{"formula": "Rb3ClIBr", "sg": "Imm2", "xc": "MACE-MPA-0 (machine-learned potential)", "volume per atom [Å³ per atom]": 43.6}
{"formula": "GeSi₅C₅Sn", "sg": "P3m1, No. 156", "case": "P = 5 GPa", "xc": "GFN1-xTB (tight binding)", "remark": "without LO-TO splitting", "maximum zone-center phonon frequency (no LO-TO splitting) [cm-1]": 865}
{"formula": "delafossite AgInO₂", "xc": "PET-OMAD-S (machine-learned potential)", "Voigt–Reuss–Hill shear modulus [GPa]": 30.16, "Young's modulus (Voigt–Reuss–Hill average) [GPa]": 83.51, "maximum zone-centre vibrational frequency of the computational cell [cm-1]": 594.3, "Poisson's ratio from the Hill-averaged bulk and shear moduli": 0.384}
{"formula": "Si₅C", "sg": "P3m1, No. 156", "case": "P = 4 GPa", "xc": "r2SCAN", "minimum optical phonon frequency ω_min at the Γ point (imaginary modes negative) [cm-1]": 104.0}
{"formula": "ScTi3N4", "sg": "Pm-3m", "xc": "r2SCAN", "volume per atom [Å³ per atom]": 9.9}
{"formula": "Ta2WMoC4", "sg": "Amm2", "xc": "r2SCAN", "formation energy from the elements [eV per atom]": -0.26}
{"formula": "Mg₂CdZnSe₄", "sg": "P4̄m2, No. 115", "xc": "r2SCAN", "remark": "without LO-TO splitting", "maximum zone-center phonon frequency (no LO-TO splitting) [cm-1]": 333}
{"formula": "Sr₂GeO₄", "sg": "I4/mmm, No. 139", "case": "(001) biaxial strain, ε = +0.5%", "xc": "r2SCAN", "E(ε) − E(0) [meV/atom]": 0.374, "mean in-plane normal stress in the tension-positive convention [GPa]": 1.177}
{"formula": "V2GaC", "sg": "P63/mmc", "case": "-1.5% biaxial strain in the (0001) plane", "xc": "HSE06", "remark": "without LO-TO splitting", "maximum zone-center phonon frequency (no LO-TO splitting) [cm-1]": 733}
{"formula": "Ca₃La₃Rh₃Pd₂Pt", "sg": "C2, No. 5", "xc": "r2SCAN", "mean bond length at the Pt site for 9-fold coordination [angstrom]": 2.981, "mean bond length at the Pd site for 9-fold coordination [angstrom]": 2.997}
{"formula": "Sc2AgSn", "sg": "Fm-3m", "xc": "LDA", "density of states within about 0.2 eV of the Fermi energy [states/eV per atom]": 1.124, "mean magnitude of the group velocity on the Fermi surface [10⁵ m/s]": 1.835}
{"formula": "PtSi", "sg": "P4/nmm", "xc": "PBEsol", "volume per atom [Å³ per atom]": 14.3, "observed": "PtSi (Pnma): volume = 14.79 Å³/atom (diffraction)"}